First-principles data

At the DFT-PBEsol level, Pb3Sn2Se2Te3 [C2/m] shows a volume of 30.4 Å³ per atom. According to DFT (LDA), Sc2BiSbSe6 [Cm] has a volume of 24.5 Å³ per atom. At the DFT-PBEsol level, Sr2Ca3IrPd [P-1] shows a volume of 29.5 Å³ per atom. At the PET-MAD-S 1.6+D3(BJ) (machine-learned potential) level, KO3Br [R3m] shows a volume of 16.6 Å³ per atom. In experiments on it, the volume is 16.95 Å³/atom (diffraction).